r2SCAN run on AlMo4N5 in Cmcm finished: calculated E_gap = 0.00 eV
HSE06 run on Fe4 Mg1 O8 Sr1 in P-31m finished: calculated E_gap = 4.79 eV
HSE06 run on Ca4V3O7 in R-3 finished: calculated E_gap = 3.24 eV
r²SCAN+rVV10 run on Au1 Cs1 K1 Pb3 Rb1 Sn1 in Pc finished: calculated E_gap = 0.76 eV
HSE06 run on Br3 Cd1 Cl2 in P-1 finished: calculated E_gap = 2.65 eV
r2SCAN run on mLd-type Mg2Al2O5 finished: calculated E_gap = 5.80 eV
r2SCAN run on LaB6 in Pm-3m finished: calculated E_gap = 0.00 eV
HSE06 run on Al2 Be1 In1 N5 Si1 in P21 finished: calculated E_gap = 4.46 eV
r2SCAN run on N2 Ti1 Y2 in P63/mmc finished: calculated E_gap = 0.00 eV
HSE06 run on Cu1 Lu1 Te2 in R-3m finished: calculated E_gap = 1.08 eV
r2SCAN run on Cu1 O3 Ta1 in C2/m finished: calculated E_gap = 1.79 eV; vs experiment: Cu1 O3 Ta1 (R-3c): band gap 2.23 eV (powder, diffuse reflectance)
r²SCAN+rVV10 run on K3 P11 in Pbcn finished: calculated E_gap = 1.99 eV
GW (G0W0@HSE06) run on O3-type sodium cobalt oxide finished: calculated E_gap = 4.28 eV
r2SCAN run on Co9 Dy1 Lu2 in R-3m (remark: 4f levels left out) finished: calculated E_gap = 0.00 eV
r²SCAN+rVV10 run on Al1 Mo1 Nb1 O7 in P-3m1 finished: calculated E_gap = 2.68 eV
G0W0 with spin-orbit coupling run on Al1 Bi1 O3 in Cc finished: calculated E_gap = 4.44 eV
r2SCAN run on Mg2 O3 Sr1 in Cmcm finished: calculated E_gap = 4.34 eV
r²SCAN+U run on Cu3Ni4O7 in P1 finished: calculated E_gap = 1.36 eV
r²SCAN+rVV10 run on rhodium ditelluride in Pnma, no spin finished: calculated E_gap = 0.00 eV; vs experiment: RhTe2 (pyrite type, Pa-3): band gap 0 eV (a metal, no gap)
r2SCAN run on Ge3 In5 in P3m1 finished: calculated E_gap = 0.00 eV
HSE06 run on sodium gallium hydride in I41/a finished: calculated E_gap = 4.90 eV
DD-RSH-CAM with spin-orbit coupling run on Cd5 S1 Se4 in P3m1 finished: calculated E_gap = 1.96 eV
HSE06 run on Mg3 S9 Sb4 in C2/m finished: calculated E_gap = 1.34 eV
r2SCAN run on Cu2 O4 Zn3 in P-3m1 finished: calculated E_gap = 0.00 eV